DFT results

| formula | space group | case | measured | functional | remark | result |
|---|---|---|---|---|---|---|
| δ-TiCu | P4/mmm | - | TiCu (amorphous): Young's modulus 98.1 GPa | MACE-MPA-0 (machine-learned potential) | - | arithmetic mean of the Voigt and Reuss shear moduli 33.37 GPa; Young's modulus E in the Hill approximation 91.25 GPa; C11 129.3 GPa; C12 101.7 GPa; C13 106.7 GPa; C33 146.4 GPa |
| AuCu3-type YPt₃ | - | (001) plane strained biaxially by +2% | - | DFT-PBEsol | - | density of states within about 0.2 eV of the Fermi energy 0.705 states/eV per atom; mean magnitude of the group velocity on the Fermi surface 3.973 10⁵ m/s; Drude plasma energy ħω_p averaged over directions 4.867 eV; Drude plasma frequency for light polarized in the basal plane 4.804 eV; ωp ∥ c 4.990 eV; product of resistivity and electron mean free path, averaged over directions 10.45 10⁻¹⁶ Ω m² |
| B1 lanthanum monotelluride | - | under 1.5 GPa pressure | - | DFT-PBEsol | - | conduction-electron mean free path at 300 K 6.387 nm |
| ordered CdSe₀.₂₅S₀.₇₅ | P-43m, no. 215 | - | - | PBE+D3(BJ) | doubtful: it includes the strain energy of another functional's geometry | alloy formation enthalpy from the F-43m parent compounds CdS and CdSe 4.226 meV/atom |
| CuAg₂Sn | Fm-3m, no. 225 | - | - | PET-MAD-S 1.6 (machine-learned potential) | - | mean atomic volume 17.5 Å3/atom |
| HfZrTi2N4 | P4/mmm | - | - | PET-OMat-S (machine-learned potential) | - | B0 258 GPa |
| LiBeSb | P4/nmm | - | LiBeSb (P63mc): volume 16.78 Å³/atom (diffraction) | DFT (LDA) | - | mean atomic volume 16.9 Å3/atom |
| Ta₂RuPt | I4/mmm, no. 139 | - | - | DFT-PBEsol | without LO-TO splitting | highest optical phonon frequency at Γ 208 1/cm |
| CuZnN | F-43m, no. 216 | - | - | r²SCAN+rVV10 | - | density of states within about 0.2 eV of the Fermi energy 0.121 states/eV per atom |
| cadmium sulfide | P6₃/mmc, no. 194 | - | - | HSEsol | doubtful: it includes the strain energy of another functional's geometry | total energy per atom referenced to the wurtzite (B4) structure 154.5 meV/atom |
| face-centered tetragonal indium | - | (001) plane strained biaxially by +1% | unstrained In (I4/mmm): volume 26.02 Å³/atom (diffraction) | DFT-PBEsol | - | mean atomic volume 25.8 Å3/atom |
| MoPt2-type VPt₂ | Immm, no. 71 | - | - | DFT (LDA) | - | density of states within about 0.2 eV of the Fermi energy 0.667 states/eV per atom; mean magnitude of the group velocity on the Fermi surface 4.753 10⁵ m/s |
| Ca3NSb | Pm-3m | - | volume 22.87 Å³/atom (diffraction) | DFT-PBEsol | - | mean atomic volume 22.2 Å3/atom |
| half-Heusler MgPtSb | - | - | - | DFT-PBEsol | - | mean atomic volume 20.6 Å3/atom |
| NiCuRu | P3m1, no. 156 | - | - | PET-OMat-S (machine-learned potential) | - | arithmetic mean of the Voigt and Reuss shear moduli 92.00 GPa; Young's modulus E in the Hill approximation 239.0 GPa; C11 361.2 GPa; C12 138.4 GPa; C13 112.9 GPa; C33 335.8 GPa |
| B2 MgAg | Pm-3m | +0.8% biaxial strain in the (110) plane | - | DFT-PBEsol | - | density of states within about 0.2 eV of the Fermi energy 0.281 states/eV per atom; mean magnitude of the group velocity on the Fermi surface 12.69 10⁵ m/s; Drude plasma energy ħω_p averaged over directions 8.484 eV; product of resistivity and electron mean free path, averaged over directions 9.148 10⁻¹⁶ Ω m²; ⟨σ∥⟩ (tension positive) 1.124 GPa |